Simulation summary

[AM05] rhombohedral Ba₃In₄O₉ (space group #148), same cell size and shape as Ba₃Sc₄O₉: calculated smallest direct gap = 2.010 eV
[HSE06+D3] rhombohedral Se (space group R-3), at 6 GPa: lattice constant a = 10.75 Å, lattice constant c = 3.973 Å, density = 5.936 g/cm³, mean distance to the nearest neighbour = 2.349 Å, shortest distance from Se to its first shell of neighbours = 2.349 Å, longest distance from Se to its first shell of neighbours = 2.349 Å [lab value: Se (R-3) at ambient pressure: a = 11.362, c = 4.429 Å (diffraction); Se (rhombohedral Se6, R-3) at ambient pressure: density 4.71 g/cm³]
[HSEsol] rhombohedral CuGePS (space group #160): calculated band gap = 0.61 eV
[PBEsol] monoclinic BeMg₃Te₄ (space group #8), under uniaxial strain of -0.5% in the [010] direction: energy relative to the unstrained cell = 0.103 meV/atom, uniaxial stress, positive in tension = -0.219 GPa
[rigid-ion Morse (force field)] rhombohedral NiO₃Sn (space group #148), under uniaxial strain of -0.75% in the [112̄0] direction (remark: without LO-TO splitting): top optical phonon = 761 cm⁻¹
[vdW-DF3-opt1] tetragonal Al₂Ru₃W (space group #123), (100) in-plane biaxial strain of -1%: density of states within about 0.2 eV of the Fermi level = 0.519 states/eV per atom
[r²SCAN] trigonal C₄SiTaZr₂ (space group #156): volume = 14.3 Å³ per atom
[r2SCAN+D3(BJ)-ATM] orthorhombic GaLiTiZn (space group #47): calculated band gap = 0.00 eV
[Hartree-Fock] trigonal ordered Al₀.₂₅In₀.₃₇₅Ga₀.₃₇₅N (space group #156) (remark: without LO-TO splitting): top optical phonon = 895 cm⁻¹
[HSEsol] orthorhombic HfN₄Nb₂W (space group #25): density of states within about 0.2 eV of the Fermi level = 0.091 states/eV per atom
[PET-OMAD-S (machine-learned potential)] trigonal ordered Si₀.₅Ge₀.₅ (space group #156), 6 GPa: lowest optical phonon at the zone centre (negative if imaginary) = 51.17 cm⁻¹
[PBEsol] tetragonal AuGa₂La₃ (space group #123), (001) in-plane biaxial strain of -0.75%: volume = 25.4 Å³ per atom
[PBEsol+D3(BJ)] orthorhombic ordered In₀.₂₅Ga₀.₅Al₀.₂₅Sb₀.₅As₀.₅ (space group #38): energy of mixing from InGa2AlSb4 and InGa2AlAs4 in the Amm2 structure = 26.57 meV/atom
[MS1] hexagonal PRbZn (space group #187): volume = 26.6 Å³ per atom
[rigid-ion Morse (force field)] rhombohedral NiO (space group #166): volume = 9.2 Å³ per atom [lab value: NiO (Fm-3m): volume 9.08 Å³/atom (diffraction)]
[PBEsol] cubic Li₂NaSb (space group #225): energy of formation = -0.59 eV per atom